Computed values

| Compound | Symmetry | System | expt. | Theory | Remark | Result |
|---|---|---|---|---|---|---|
| PbSe | - | sheet | - | DFT (PBE) | without LO-TO splitting | top zone-centre optical mode 168 cm^-1 |
| monoclinic Mo4HgPb | C2/m | at 3 GPa | - | DFT (PBEsol) | - | lattice parameter a 9.927 Å; b-axis lattice constant 3.306 Å; lattice constant c 6.576 Å; mass density 12.91 g/cm^3; mean nearest-neighbour (NN) spacing 2.723 Å; shortest Hg nearest-neighbour distance 2.888 Å |
| Ag3LiZn2S4 | Imm2 | at 5 GPa | - | DFT (PBEsol) | - | volume per atom 17 Å3/atom |
| monoclinic Si4CSn3 | Pm | +1% axial strain in the [010] direction | - | PET-MAD-S 1.6 (machine-learned potential) | - | volume per atom 22 Å3/atom |
| tetragonal LiBaGaP2 | I-4m2 | under uniaxial strain of +2% in the [001] direction, other dimensions fixed | - | MACE-MPA-0 (machine-learned potential) | - | strain energy 2.125 meV per atom; uniaxial stress σ (positive in tension) 1.565 GPa |
| hexagonal AcN | P6_3mc | +0.75% (0001) biaxial strain | - | DFT (LDA) | - | theoretical band-gap energy 0.0 eV |
| δ′-NbN | - | - | - | WC | - | electronic DOS in a window of about ±0.2 eV centered on the Fermi energy 0.316 states/eV per atom |
| tetragonal NaMnAs | P4/nmm | -1.2% (110) biaxial strain | - | DFT (PBEsol) | doubtful: the gap is so narrow that the bands may be inverted | conduction-band effective mass 1.63 m0 |
| hexagonal GaN | P6_3/mmc | at 1.5 GPa | GaN (zincblende, wurtzite) at ambient pressure: density 6.1 g/cm³ (300 K) | rVV10 | - | lattice parameter a 3.220 Å; lattice constant c 6.773 Å; mass density 4.572 g/cm^3; mean nearest-neighbour (NN) spacing 1.859 Å; shortest N nearest-neighbour distance 1.859 Å; maximum first-shell bond length around nitrogen 1.859 Å |
| rhombohedral HfZrC2 | R-3m | +2% (0001) biaxial strain | - | DFT (r2SCAN) | - | electronic DOS in a window of about ±0.2 eV centered on the Fermi energy 0.128 states/eV per atom |
| alpha-PbO2-type TiO2 | - | - | TiO2 (P42/mnm): volume 10.41 Å³/atom (diffraction) | Buckingham (force field) | - | volume per atom 10 Å3/atom |
| cubic KBiTi2O6 | Fm-3m | at 6 GPa | - | PBE+SOC | doubtful | conduction-band effective mass 0.33 m0 |